crystal	symmetry	expt.	theory	V/N [A^3/atom]
Ti6N5	C2/m, no. 12	-	PET-MAD-S 1.6 (machine-learned potential)	10
HoIn3	Pm-3m, no. 221	volume 23.91 Å³/atom (diffraction)	r2SCAN	24
ScTi2N2	Immm, no. 71	-	MACE-MPA-0 (machine-learned potential)	12
TiIrPdCu	F-43m	-	SevenNet-l3i5 (machine-learned potential)	14
ordered Ga0.5Al0.5P0.5As0.5	Cm, no. 8	-	PET-OMAD-S (machine-learned potential)	22
Sn4PbGe3Se2Te6	Pm	-	PBEsol	28
Tl2VF6	Fm-3m, no. 225	-	PBEsol	17
NiFe	P2/m, no. 10	NiFe (P4/mmm): volume 11.49 Å³/atom (diffraction)	SevenNet-0 (machine-learned potential)	11